Calculated properties

ZrOsGe (Pnma) | r²SCAN | average volume per atom: 17 Å³/atom
holmium nickel gold antimonide (Ho$_{2}$NiAu$_{2}$Sb$_{2}$) (P$\bar{4}$m2) | PBEsol | average volume per atom: 21 Å³/atom
TbNi12B6 (R-3m) | r²SCAN | average volume per atom: 10 Å³/atom [observed: TbNi12B6 (Cmc21): volume = 10.18 Å³/atom (diffraction)]
YGa3Br6 (R3) | r2SCAN+rVV10 | average volume per atom: 33 Å³/atom